DFT results

Task: estimate the PBEsol result for IrRhCo2 (R-3m) (+0.75% shear strain between [0001] and [1-100]).
Answer: density of states within about 0.2 eV of the Fermi level 1.391 states/eV per atom, mean Fermi velocity 3.567 10⁵ m/s, spin polarisation near the Fermi level -17.43 %, largest spin moment on one atom 1.742 μB, energy relative to the unstrained cell 0.248 meV/atom and shear stress 0.880 GPa

Q: What does PBE give for W2MoCo20C6 (Fm-3m)?
A: The volume is 10 Å³/atom.

Q: What does HSE06@PBE give for ZnSnO3 (R3c) (+3% biaxial strain in the (0001) plane, other dimensions held)?
A: The calculated smallest direct gap is 2.283 eV.
Experimentally, unstrained ZnSnO3 (R3c) has a band gap of 3.4 eV.

Task: estimate the PET-OMat-S (machine-learned potential) result for InBiCr2O6 (R3).
Answer: volume 13 Å³/atom

Task: estimate the r²SCAN result for Al3As2Sb (Cm) (+1% biaxial strain in the (001) plane).
Answer: energy relative to the unstrained cell 1.908 meV/atom and mean in-plane stress, positive in tension 1.217 GPa

Q: What does PBE give for FePd2PtNi4 (P4mm)?
A: The density of states within about 0.2 eV of the Fermi level is 1.235 states/eV per atom, the spin polarisation near the Fermi level is -60.51 % and the largest spin moment on one atom is 3.014 μB.

Q: What does PET-OMat-S+D3(BJ) (machine-learned potential) give for BaCu2PBr (I4mm)?
A: The energy of formation is -0.8 eV/atom.

Task: estimate the r²SCAN result for rocksalt HfC (Fm-3m).
Answer: volume 13 Å³/atom

Task: estimate the PBE result for ordered In0.25Ga0.625Al0.125N (P3m1).
Answer: hole mass (harmonic mean over directions) 0.543 m_e

Task: estimate the LDA result for ZrIr4Al (F-43m).
Answer: density 15.53 g/cm³, mean distance to the nearest neighbour 2.698 Å, lattice constant a 7.240 Å and mean distance from the Al site to its 16 nearest neighbours 3.034 Å

Q: What does HSEsol give for HfSiO4 (Imm2)?
A: The calculated smallest direct gap is 6.433 eV.

Q: What does PBE0@PBE give for TlSbTe2 (R-3m)?
A: The calculated band gap is 0.8 eV.

Task: estimate the PBE result for Hf3W3Ti2C4 (P3m1).
Answer: calculated band gap 0.0 eV

Q: What does optB88-vdW give for CsCl-type MnZn (-0.8% biaxial strain in the (001) plane)?
A: The net moment is 0.0 μB/atom.

Task: estimate the PBE result for bcc Fe.
Answer: net moment 2.1 μB/atom
As measured, it has a saturation moment per atom of 2.22 μB (ground state).

Task: estimate the PBEsol result for MoN (P-62m).
Answer: volume 11 Å³/atom
Experiment gives MoN (P63mc) a volume of 10.01 Å³/atom (diffraction).

Q: What does B3LYP give for B1 RbCl?
A: The calculated smallest direct gap is 6.625 eV.
In experiments on it, the band gap is 8.5 eV (NaCl structure).

Q: What does r²SCAN give for LaBiFe2O6 (R3) (+0.8% biaxial strain in the (0001) plane)?
A: The strain normal to the (0001) plane is -0.657 %.

Task: estimate the LDA result for α-SnSe (Pnma) (-1.6% biaxial strain in the (100) plane).
Answer: lowest optical phonon at the zone centre (negative if imaginary) 31.75 cm⁻¹

Task: estimate the PBEsol result for Zn6SeS2Te3 (P31m).
Answer: density 5.302 g/cm³, mean distance to the nearest neighbour 2.418 Å, lattice constant a 7.045 Å, lattice constant c 6.690 Å and mean distance from the Zn site to its 4 nearest neighbours 2.502 Å

Q: What does r²SCAN give for ScGa3Al2N6 (P3m1) (remark: doubtful: it includes the strain energy of another functional's geometry)?
A: The energy of formation is -1.1 eV/atom.

Task: estimate the LDA result for AgCu5Sn2 (Pm) (-0.75% uniaxial strain along [100]).
Answer: lattice constant a 4.792 Å, lattice constant b 4.292 Å, lattice constant c 5.498 Å, density 9.737 g/cm³, mean distance to the nearest neighbour 2.600 Å and shortest distance from Ag to its first shell of neighbours 2.623 Å

Q: What does GFN1-xTB (tight binding) give for Mo4SSe7 (Cm) (+1.6% uniaxial strain along [010]) (remark: doubtful: it relaxed to a cell whose proportions differ from the given one's by over 8%)?
A: The volume is 20 Å³/atom.

Task: estimate the r²SCAN result for Sr2HfSnO6 (I4/m) (+1% uniaxial strain along [110]).
Answer: energy relative to the unstrained cell 1.046 meV/atom and uniaxial stress, positive in tension 2.466 GPa